Calculated properties

rhombohedral InAlO3 (R32, No. 155) by MACE-MPA-0 (machine-learned potential) → elastic modulus C44 79.93 GPa
trigonal RuCuNi (P3m1, No. 156) by PET-OMat-S (machine-learned potential) → elastic modulus C44 76.61 GPa, VRH Poisson's ratio 0.299, polycrystalline longitudinal elastic wave velocity v_l 5.659 km s⁻¹, isotropic aggregate V_S 3.031 km s⁻¹, Debye temperature from elastic wave velocities 436.0 K
trigonal ZrTiNbN3 (P3m1, No. 156) by MACE-MPA-0 (machine-learned potential) → elastic modulus C44 155.0 GPa
Ga3P2As (I-4m2), on the lattice of In3P2As by PET-OMAD-S (machine-learned potential) → elastic modulus C44 36.37 GPa, VRH Poisson's ratio 0.024, polycrystalline longitudinal elastic wave velocity v_l 4.299 km s⁻¹, isotropic aggregate V_S 3.002 km s⁻¹, Debye temperature from elastic wave velocities 326.4 K
trigonal CaSnMoO6 (P312, No. 149) by SevenNet-0 (machine-learned potential) → elastic modulus C44 32.18 GPa, VRH Poisson's ratio 0.329, polycrystalline longitudinal elastic wave velocity v_l 5.364 km s⁻¹, isotropic aggregate V_S 2.706 km s⁻¹, Debye temperature from elastic wave velocities 376.7 K
MgPbO2 (P4mm) by MACE-MPA-0+D3(BJ) (machine-learned potential) → elastic modulus C44 6.69 GPa, VRH Poisson's ratio 0.304
MnFe2Co9 (P4/mmm) by PET-OMat-S (machine-learned potential) → elastic modulus C44 122.7 GPa
tetragonal MnPtSn (P4_2/mmc, No. 131) by MACE-MPA-0 (machine-learned potential) → elastic modulus C44 32.28 GPa, VRH Poisson's ratio 0.369, polycrystalline longitudinal elastic wave velocity v_l 3.961 km s⁻¹, isotropic aggregate V_S 1.802 km s⁻¹, Debye temperature from elastic wave velocities 220.8 K
tetragonal NaLiSc2Te4 (P4/mmm, No. 123) by DFT (PBE) → elastic modulus C44 19.66 GPa, VRH Poisson's ratio 0.267, polycrystalline longitudinal elastic wave velocity v_l 4.019 km s⁻¹, isotropic aggregate V_S 2.268 km s⁻¹, Debye temperature from elastic wave velocities 251.6 K
hexagonal Eu6CdIn (P-6m2, No. 187) by PET-OMat-S (machine-learned potential) → elastic modulus C44 9.39 GPa
CoCu (P-6m2) by MACE-MPA-0 (machine-learned potential) → elastic modulus C44 46.98 GPa, VRH Poisson's ratio 0.337, polycrystalline longitudinal elastic wave velocity v_l 5.210 km s⁻¹, isotropic aggregate V_S 2.581 km s⁻¹, Debye temperature from elastic wave velocities 382.8 K
tetragonal HfGe5N8 (I-4, No. 82) by PET-MAD-S 1.6 (machine-learned potential) → elastic modulus C44 111.5 GPa, VRH Poisson's ratio 0.334
rhombohedral RhFe4 (R-3m, No. 166) by PET-OMat-S (machine-learned potential) → elastic modulus C44 59.54 GPa
tetragonal Ga3AsSb2 (I-4m2, No. 119) by DFT (PBEsol) → elastic modulus C44 42.44 GPa
tetragonal HfCrC2 (P4/mmm, No. 123) by PET-OMat-S (machine-learned potential) (remark: not the ground state) → elastic modulus C44 125.6 GPa, VRH Poisson's ratio 0.250, polycrystalline longitudinal elastic wave velocity v_l 6.553 km s⁻¹, isotropic aggregate V_S 3.785 km s⁻¹, Debye temperature from elastic wave velocities 564.6 K
ScSi2TaO8 (I-4m2) by MACE-MPA-0+D3(BJ) (machine-learned potential) → elastic modulus C44 91.46 GPa, VRH Poisson's ratio 0.301, polycrystalline longitudinal elastic wave velocity v_l 8.038 km s⁻¹, isotropic aggregate V_S 4.291 km s⁻¹, Debye temperature from elastic wave velocities 650.0 K
tetragonal BaSrNb2O6 (P4/mmm, No. 123) by MACE-MPA-0 (machine-learned potential) → elastic modulus C44 54.16 GPa, VRH Poisson's ratio 0.306, polycrystalline longitudinal elastic wave velocity v_l 6.554 km s⁻¹, isotropic aggregate V_S 3.465 km s⁻¹, Debye temperature from elastic wave velocities 479.3 K
wurtzite InN (P63mc) by GFN1-xTB (tight binding) → elastic modulus C44 22.84 GPa, VRH Poisson's ratio 0.335, Vickers hardness predicted by an empirical model 4.310 GPa, polycrystalline longitudinal elastic wave velocity v_l 4.325 km s⁻¹, isotropic aggregate V_S 2.156 km s⁻¹, Debye temperature from elastic wave velocities 277.8 K; vs measured: Vickers hardness = 11.2 GPa, Debye temperature = 660 K (calorimetric, fit over narrow temperature range, heat capacity Debye fit); InN (P63mc): C44 = 55 GPa (film, grazing-incidence inelastic x-ray scattering)
tetragonal ordered Cd0.5Hg0.5Se (P-4m2, No. 115) by PET-OMat-S (machine-learned potential) → elastic modulus C44 20.93 GPa, VRH Poisson's ratio 0.350, polycrystalline longitudinal elastic wave velocity v_l 3.081 km s⁻¹, isotropic aggregate V_S 1.480 km s⁻¹, Debye temperature from elastic wave velocities 158.7 K
LiCuSb (P63mc) by PET-OMAD-S (machine-learned potential) → elastic modulus C44 18.44 GPa
trigonal Mo2Ru2CP3 (P3m1, No. 156) by PET-MAD-S 1.6 (machine-learned potential) → elastic modulus C44 157.7 GPa, VRH Poisson's ratio 0.289, polycrystalline longitudinal elastic wave velocity v_l 6.885 km s⁻¹, isotropic aggregate V_S 3.748 km s⁻¹, Debye temperature from elastic wave velocities 527.8 K
NiCuAl (P3m1) by PET-OMat-S (machine-learned potential) → elastic modulus C44 54.88 GPa, VRH Poisson's ratio 0.328, polycrystalline longitudinal elastic wave velocity v_l 5.530 km s⁻¹, isotropic aggregate V_S 2.799 km s⁻¹, Debye temperature from elastic wave velocities 403.2 K
hexagonal ordered In0.5Ga0.5Se (P6_3mc, No. 186) by rVV10 → elastic modulus C44 7.94 GPa, VRH Poisson's ratio 0.284
CrRuPt2Cd2 (R3m) by PET-OMat-S (machine-learned potential) → elastic modulus C44 15.97 GPa